DFT results

compound  space group  case  method  remark  ionization potential [eV]  measured
antiperovskite Sr<sub>3</sub>BiN(110) surface  -  -  r2SCAN meta-GGA  -  1.84  -
monoclinic MgSbF<sub>5</sub>(010) surface  C2/c  -  r2SCAN+rVV10  -  7.73  -
tetragonal CaCu<sub>2</sub>O<sub>2</sub>(100) surface  I4<sub>1</sub>/amd  -  r2SCAN+U+rVV10  -  4.38  -
rhombohedral InGeSe(0001) surface  R-3m  -  r2SCAN meta-GGA  -  5.73  -
rhombohedral RbBiS<sub>2</sub>(10-14) surface  R-3m  -  r2SCAN+rVV10  -  4.56  -
aeschynite-type calcium metatantalate(201) surface  -  -  r2SCAN meta-GGA  -  6.25  -
tetragonal ordered Mg<sub>0.25</sub>Cd<sub>0.25</sub>Zn<sub>0.5</sub>O(102) surface  I-42m  -  r2SCAN meta-GGA  -  5.85  -
trigonal MgZn<sub>2</sub>P<sub>2</sub>(0001) surface  P-3m1  -  r2SCAN meta-GGA  -  4.50  -
tetragonal Ba<sub>3</sub>GaO<sub>5</sub>(101) surface  I4/mcm  -  r2SCAN meta-GGA  -  4.83  -
cubic BaSrNiWO<sub>6</sub>(110) surface  F-43m  -  r2SCAN+U  -  5.94  -
rock-salt PbSe  Fm-3m  (100) surface  r2SCAN meta-GGA  -  4.61  -
monoclinic Mg<sub>2</sub>NbN<sub>3</sub>(20-1) surface  C2/c  -  r2SCAN+rVV10  -  5.07  -
YInO3  P63cm  (11-20) surface  r2SCAN meta-GGA  -  5.95  -
cubic BaSrZnWO<sub>6</sub>(110) surface  F-43m  -  r2SCAN meta-GGA  -  5.88  -
monoclinic Pb<sub>2</sub>TmSbO<sub>6</sub>(111) surface  C2/c  -  r2SCAN meta-GGA  4f levels left out  5.57  -
trigonal Ti<sub>2</sub>SnO<sub>6</sub>(10-11) surface  P-31m  -  r2SCAN+U+rVV10  -  7.61  -
CrPSe3  C2/m  (100) surface  r2SCAN+rVV10  -  4.93  -
orthorhombic KZnScS<sub>3</sub>(010) surface  Cmcm  -  r2SCAN meta-GGA  -  3.16  -
Mn2Sc2O7  Fd-3m  (110) surface  r2SCAN meta-GGA  -  6.18  -
rhombohedral SnNb(PO<sub>4</sub>)<sub>3</sub>(11-20) surface  R3c  -  r2SCAN meta-GGA  -  8.05  -
rhombohedral CaTiSe<sub>2</sub>(10-14) surface  R-3m  -  r2SCAN meta-GGA  -  3.24  -
rhombohedral Cs<sub>2</sub>Zr(BO<sub>3</sub>)<sub>2</sub>(0001) surface  R-3m  -  r2SCAN meta-GGA  -  3.11  -
hexagonal diamond silicon(21-30) surface  -  -  r2SCAN meta-GGA  -  5.14  Si (Fd-3m): ionisation energy 5.12 eV
monoclinic CoSi<sub>3</sub>P<sub>3</sub>(102) surface  P2<sub>1</sub>  spin polarization neglected  r2SCAN meta-GGA  -  5.33  -
ZnC4H2O4·2H2O  Cc  (010) surface  r2SCAN+rVV10  -  6.30  -
monoclinic indium(III) chloride(001) surface  C2/m  -  r2SCAN meta-GGA  -  8.50  -
hexagonal molybdenum disulfide(0001) surface  P6<sub>3</sub>/mmc  -  r2SCAN+rVV10  -  5.70  MoS2 (2H monolayer, P63/mmc): ionisation energy 6.02 eV (monolayer, UPS)
orthorhombic SrAg<sub>2</sub>SiS<sub>4</sub>(010) surface  I222  -  r2SCAN meta-GGA  -  5.46  -
orthorhombic silver copper sulfide(110) surface  Pnma  -  r2SCAN meta-GGA  -  5.52  -
orthorhombic BaAu<sub>2</sub>As<sub>4</sub>(001) surface  Fddd  -  r2SCAN+rVV10  -  2.81  -
delafossite copper gallium oxide(01-12) surface  R-3m  -  r2SCAN meta-GGA  -  4.92  -
tetragonal Ag<sub>2</sub>CdSnTe<sub>4</sub>(001) surface  I-42m  -  r2SCAN+rVV10  -  5.20  -